First-principles data

optB88-vdW gives TaWSe4 (P-6m2) (-1% uniaxial strain along [11-20]) a theoretical Eg of 0.0 eV. DFT (PBEsol) predicts that monoclinic TaHfN (Pm) (ordering with Pm symmetry, 42% of pairs unlike) has a theoretical Eg of 0.0 eV. Measurements on unstrained InTe (tetragonal TlSe-type, I4/mcm) find a band gap of 0.4 eV (77 K, scanning tunnelling spectroscopy). DFT-LDA predicts that InTe (C2/m) (on the lattice of InSe) has a theoretical Eg of 0.0 eV. DFT-LDA predicts that rhombohedral WTa2N3 (R32) has a theoretical Eg of 0.0 eV.